Q: What does DD-r2SCANH give for cubic perovskite RbMgCl$_{3}$ (under biaxial strain of +1% in the (110) plane)?
A: The theoretical lowest direct bandgap is 8.195 eV.

Q: What does PBEsol give for vacancy-ordered double perovskite Rb$_{2}$SnCl$_{6}$ [Fm$\bar{3}$m] (uniaxially strained by -1% along [001])?
A: The wavenumber of the lowest-lying optical phonon at the Brillouin zone centre (negative if imaginary) is 15.96 1/cm, the ε$_{∞}$ (isotropic average) is 2.970, the zero-frequency electronic refractive index (directional average) is 1.724 and the linear birefringence (e-ray index minus o-ray index) is 0.000.
When unstrained Rb2SnCl6 (Fm-3m) is measured, the refractive index is 1.658 (at 589 nm).

Task: estimate the HSE06 result for BaZnS$_{2}$ [R$\bar{3}$m].
Answer: enthalpy of formation -1.4 eV per atom

Q: What does LDA give for hcp Ir?
A: The volume per atom is 14 Å³/atom.
In experiments on Ir (Fm-3m), the volume is 14.15 Å³/atom (diffraction).

Q: What does PET-MAD-S 1.6 (machine-learned potential) give for YZr$_{2}$Pt$_{3}$ [P4/mmm]?
A: The max. Γ phonon freq. (computed cell) is 186.2 1/cm.

Task: estimate the HSE06 result for AlIn2Te2S2 [Cm].
Answer: enthalpy of formation -0.5 eV per atom

Q: What does PBEsol give for Sr$_{3}$CaS$_{3}$O [P4/mmm]?
A: The harmonic mean of the directional hole effective masses is 0.916 m0, the G$_{Hill}$ is 39.30 GPa, the Young's modulus E in the Hill approximation is 96.57 GPa, the max. Γ phonon freq. (computed cell) is 270.2 1/cm, the Poisson's ratio (Voigt–Reuss–Hill average) is 0.229 and the polycrystalline longitudinal sound velocity is 5.544 km s⁻¹.

Task: estimate the HSE06 result for IrCu [Pm-3m].
Answer: theoretical energy band gap 0.0 eV

Q: What does HSE06+D3(BJ) give for NbOBr$_{2}$I [C2/m]?
A: The enthalpy of formation is -1.5 eV per atom.

Q: What does PBEsol give for Ta$_{2}$Nb$_{3}$VN$_{6}$ [P$\bar{6}$m2]?
A: The single-crystal elastic constant C33 is 665.0 GPa, the single-crystal elastic constant C44 is 191.0 GPa, the Poisson's ratio (Voigt–Reuss–Hill average) is 0.252, the polycrystalline longitudinal sound velocity is 7.645 km s⁻¹, the speed of sound (shear waves, polycrystal) is 4.402 km s⁻¹ and the Debye characteristic temperature from elastic data is 672.8 K.

Q: What does PET-OMAD-S (machine-learned potential) give for HgScAu$_{2}$Si$_{2}$ [P$\bar{6}$m2] (under biaxial strain of +3% in the (0001) plane)?
A: The wavenumber of the lowest-lying optical phonon at the Brillouin zone centre (negative if imaginary) is 57.59 1/cm.

Q: What does r2SCAN give for Mg$_{2}$SeTe [R$\bar{3}$m] (under biaxial strain of -0.8% in the (0001) plane)?
A: The unit-cell edge length a is 4.004 Å, the unit-cell parameter c is 19.88 Å, the mass per unit volume is 4.604 g/cm³, the mean nearest-neighbour (NN) spacing is 2.813 Å, the shortest Mg nearest-neighbour distance is 2.781 Å and the maximum distance from Mg to its first-shell neighbors is 2.910 Å.

Q: What does HSE06 give for Ba2SiF8 [C2/m] (remark: doubtful)?
A: The harmonic mean of the directional hole effective masses is 2.580 m0.

Task: estimate the BEEF-vdW result for ScZnGa$_{5}$ [P4/mmm] (in the YZnGa$_{5}$ lattice).
Answer: density of states N(E) averaged over approximately E$_{F}$ ± 0.2 eV 0.388 states/eV per atom

Task: estimate the LDA result for RbNa$_{2}$H$_{3}$ [Immm].
Answer: wavenumber of the lowest-lying optical phonon at the Brillouin zone centre (negative if imaginary) 79.39 1/cm, ε$_{∞}$ (isotropic average) 3.228 and zero-frequency electronic refractive index (directional average) 1.797

Task: estimate the r2SCAN result for NbCuNi$_{6}$ [Cmmm] (at p = 8 GPa).
Answer: density of states N(E) averaged over approximately E$_{F}$ ± 0.2 eV 0.984 states/eV per atom

Task: estimate the PBEsol result for InS [Pnnm] (remark: doubtful: it relaxed to a cell whose proportions differ from the given one's by over 8%).
Answer: G$_{Hill}$ 20.98 GPa, Young's modulus E in the Hill approximation 52.28 GPa, Poisson's ratio (Voigt–Reuss–Hill average) 0.246, polycrystalline longitudinal sound velocity 3.423 km s⁻¹, speed of sound (shear waves, polycrystal) 1.987 km s⁻¹ and Debye characteristic temperature from elastic data 231.0 K

Q: What does r2SCAN+SOC give for LuScAs$_{2}$O$_{8}$ [I$\bar{4}$m2]?
A: The volume per atom is 12 Å³/atom.

Q: What does TM give for Mg$_{2}$Y$_{2}$AgAu$_{3}$ [I4mm]?
A: The enthalpy of formation is -0.5 eV per atom.

Task: estimate the HISS result for CaCd$_{2}$ZnS$_{4}$ [R3m].
Answer: theoretical energy band gap 2.9 eV

Task: estimate the EAM (force field) result for ZrNiCuAl [F-43m] (-0.75% biaxial strain in the (001) plane).
Answer: strain energy -0.124 meV per atom and mean in-plane stress (negative in compression) 0.191 GPa

Q: What does RPA@r2SCAN give for TaPt2 [I4/mmm]?
A: The enthalpy of formation is -0.8 eV per atom.

Task: estimate the PET-OMAD-S (machine-learned potential) result for SrAuO$_{2}$ [C2/m].
Answer: volume per atom 15 Å³/atom

Q: What does SevenNet-0 (machine-learned potential) give for BaScGeF [P4/nmm] (under biaxial strain of +2% in the (110) plane)?
A: The volume per atom is 26 Å³/atom.

Task: estimate the r2SCAN+rVV10 result for GeAs [I4mm].
Answer: volume per atom 20 Å³/atom

Task: estimate the LDA result for Cu$_{2}$Al$_{2}$S$_{2}$TeSe [P1].
Answer: volume per atom 21 Å³/atom

Q: What does MACE-MPA-0 (machine-learned potential) give for TaVNi$_{2}$Al$_{2}$ [P$\bar{4}$m2]?
A: The wavenumber of the lowest-lying optical phonon at the Brillouin zone centre (negative if imaginary) is 127.6 1/cm.

Task: estimate the r2SCAN result for BaIn2TeSe3 [C2] (-2% biaxial strain in the (100) plane).
Answer: unit-cell edge length a 6.895 Å, b 11.49 Å, unit-cell parameter c 6.510 Å, mass per unit volume 5.305 g/cm³, mean nearest-neighbour (NN) spacing 2.746 Å and shortest Ba nearest-neighbour distance 3.362 Å

Task: estimate the mBEEF result for Ba$_{2}$Mg$_{3}$Si [R$\bar{3}$m].
Answer: density of states N(E) averaged over approximately E$_{F}$ ± 0.2 eV 0.589 states/eV per atom

Q: What does r2SCAN give for BaCdGa [P6$_{3}$/mmc] (in the BaCdSn lattice)?
A: The wavenumber of the lowest-lying optical phonon at the Brillouin zone centre (negative if imaginary) is 46.05 1/cm.

Q: What does PBEsol give for Rb$_{2}$PoCl$_{6}$ [I4/m]?
A: The single-crystal elastic constant C33 is 14.77 GPa, the single-crystal elastic constant C44 is 2.77 GPa, the Poisson's ratio (Voigt–Reuss–Hill average) is 0.335, the polycrystalline longitudinal sound velocity is 2.022 km s⁻¹, the speed of sound (shear waves, polycrystal) is 1.008 km s⁻¹ and the Debye characteristic temperature from elastic data is 107.2 K.

Q: What does r2SCAN give for Cu$_{2}$CdSiS$_{2}$Se$_{2}$ [Fmm2]?
A: The effective mass of electrons is 0.17 m0.